w-AlN, at 5 GPa
functional: PBEsol
volume: 10.2 Å³/atom
measured: AlN (P63mc) at ambient pressure: volume 10.43 Å³/atom (diffraction)

Fe5Co2PdNi2 in P4/mmm, tetragonal
functional: PBE
net magnetic moment: 1.88 μB/atom